DFT results

When cubic SrSi2 is calculated with PBEsol, the ρ_calc is 3.490 g/cm³, the average nearest-neighbor distance is 2.662 Å, the unit-cell parameter a is 6.493 Å and the minimum pair distance r_min around Sr sites is 3.232 Å. Measurements on it find a density of 3.35 g/cm³ (cubic) and a = 6.535 Å (diffraction).

We ran LDA on Ni2AgCuPd2 (space group Amm2, No. 38) (remark: doubtful: it includes the strain energy of another functional's geometry) and found that its formation energy per atom is 0.4 eV atom⁻¹.

We ran r2SCAN+D3(BJ) on gray Se (biaxial ε∥ = +2%, (0001) plane) and found that its softest optical mode frequency at q = 0 (negative if unstable) is 100.5 1/cm.

We ran PBEsol on SrPbHf2O6 (space group P4/mmm, No. 123) and found that its unit-cell parameter a is 4.119 Å, its lattice parameter c is 8.241 Å, its ρ_calc is 8.883 g/cm³ and its average nearest-neighbor distance is 2.226 Å.

We ran PBE on MgCd2ZnTe4 (space group I-4, No. 82) (+1% equibiaxial strain in (001), other strain components zero) and found that its electron effective mass m* is 0.09 mₑ.

We ran r²SCAN on LiTa2O5 (space group Pnma, No. 62) and found that its average volume per atom is 13 A^3/atom.

We ran HSE06 on Mg3Hg3Se2Te4 (space group P3m1, No. 156) (in the Cd3Hg3Se2Te4 lattice) and found that its calculated min. direct gap is 0.857 eV.

We ran PBE on Hf2Ni2Sn (space group P4/mbm, No. 127) (+0.75% [100] uniaxial strain) and found that its average volume per atom is 17 A^3/atom.

We ran PBE+U on Sr2YV3O8 (space group P4/mmm, No. 123) and found that its net spin moment is 0.4 μB/atom.

We ran MACE-MPA-0 (machine-learned potential) on TiVO4 (space group P2_1/c, No. 14) and found that its average volume per atom is 11 A^3/atom.

We ran GW (G₀W₀@PBE) on MgTiO3 (space group R3m, No. 160) and found that its calculated band-gap energy is 3.2 eV. In the lab, MgTiO3 (geikielite, R-3) shows a band gap of 3.7 eV.

When Sr2ZrTiO6 (space group Fm-3m, No. 225) (biaxial ε∥ = -1%, (111) plane) is calculated with PBEsol, the average volume per atom is 13 A^3/atom.

When Y4Sc2AlInN8 (space group Pm, No. 6) is calculated with PET-OMat-S (machine-learned potential), the formation energy per atom is -1.4 eV atom⁻¹.

We ran PBEsol on BaSrFeBiO6 (space group F-43m, No. 216) (biaxial ε∥ = +2.4%, (001) plane) (remark: not the ground state) and found that its ρ_calc is 6.856 g/cm³, its average nearest-neighbor distance is 2.122 Å, its shortest O–neighbor distance in the first coordination shell is 1.832 Å, its longest O bond length in the first coordination shell is 1.922 Å and its out-of-plane strain ε⊥ for the (001) orientation is -1.294 %.

When LuPdGa2 (space group Cmmm, No. 65) is calculated with PET-OMAD-S (machine-learned potential) (remark: doubtful: it relaxed to a cell whose proportions differ from the given one's by over 8%), the average volume per atom is 18 A^3/atom.

We ran MACE-MPA-0 (machine-learned potential) on orthorhombic LaScO3 (+1.5% [100] uniaxial strain) and found that its average volume per atom is 14 A^3/atom. Experiment gives unstrained LaScO3 (Pnma) a volume of 13.31 Å³/atom (diffraction).

We ran rev-vdW-DF2 on Ge2Ga2Te5 (space group P-3m1, No. 164) (biaxial ε∥ = -1.6%, (0001) plane) and found that its unit-cell parameter a is 4.065 Å, its lattice parameter c is 16.79 Å, its ρ_calc is 6.377 g/cm³, its average nearest-neighbor distance is 2.826 Å, its shortest Ge–neighbor distance in the first coordination shell is 2.889 Å and its longest Ge bond length in the first coordination shell is 2.962 Å.

We ran rev-vdW-DF2 on AuAlTeSe (space group P4/nmm, No. 129) (biaxial ε∥ = -1%, (001) plane) and found that its average volume per atom is 23 A^3/atom.

We ran rev-vdW-DF2 on NiHg4 (space group Im-3m, No. 229) (pressurized to 6 GPa) (remark: doubtful) and found that its electronic density of states near the Fermi level (within about 0.2 eV) is 0.259 states/eV per atom.

We ran PET-OMat-S+D3(BJ) (machine-learned potential) on ordered W0.5Mo0.5Se2 (space group P-6m2, No. 187) (biaxial ε∥ = -0.75%, (0001) plane) and found that its softest optical mode frequency at q = 0 (negative if unstable) is 23.75 1/cm.

We ran PBE on Ta2O5 (space group Pmmn, No. 59) (biaxial ε∥ = -0.5%, (010) plane) and found that its harmonic average of the effective mass of holes over crystal directions is 2.232 mₑ, its strain energy Es is 0.794 meV per atom and its mean biaxial stress (tension positive) is -1.655 GPa.

We ran PBEsol on antiperovskite La3InN (space group Pm-3m, No. 221) (remark: without LO-TO splitting) and found that its maximum zone-center phonon frequency (no LO-TO splitting) is 313 1/cm.

We ran MACE-MPA-0 (machine-learned potential) on La2CoTiS6 (space group P4/mmm, No. 123) and found that its formation energy per atom is -1.3 eV atom⁻¹.

We ran HSE06@PBE on InGaPAs (space group P3m1, No. 156) (-3% [0001] uniaxial strain) and found that its calculated band-gap energy is 0.8 eV.

When 1T-SnSSe is calculated with PBE+D3(BJ), the ρ_calc is 5.288 g/cm³, the average nearest-neighbor distance is 2.643 Å, the unit-cell parameter a is 3.754 Å, the lattice parameter c is 5.911 Å and the average distance from the Sn site to its 6 nearest neighbors is 2.657 Å.

We ran PBE on rock-salt YN (space group Fm-3m, No. 225) (-0.8% [110] uniaxial strain) (remark: without LO-TO splitting) and found that its maximum zone-center phonon frequency (no LO-TO splitting) is 186 1/cm.

When Cu6AlGe (space group Pmm2, No. 25) (+2% equibiaxial strain in (100), other strain components zero) is calculated with PBE+D3, the electronic density of states near the Fermi level (within about 0.2 eV) is 0.277 states/eV per atom.

When a nanosheet of VSe2 (uniaxial Δa/a0 = +1% at fixed transverse dimensions, with a the shortest lattice vector) is calculated with optB88-vdW (remark: not the ground state; doubtful), the net spin moment is 0.1 μB/atom.

We ran PBEsol on Fe3NiN (space group Pm-3m, No. 221) (pressurized to 4.5 GPa) and found that its DOS at the Fermi level is 1.331 states/eV per atom, its spin polarization near the Fermi level is -43.03 % and its maximum local spin moment is 1.838 Bohr magnetons.

We ran optB88-vdW on CoPt2NiAl4 (space group I4mm, No. 107) (remark: doubtful: it includes the strain energy of another functional's geometry) and found that its formation energy per atom is -0.8 eV atom⁻¹.

When Al8Te2Se3S3 (space group P3m1, No. 156) is calculated with PBE+D3(BJ), the average volume per atom is 25 A^3/atom.

When K2CuNbO4 (space group P-6m2) is calculated with PBEsol, the formation energy per atom is -1.6 eV atom⁻¹.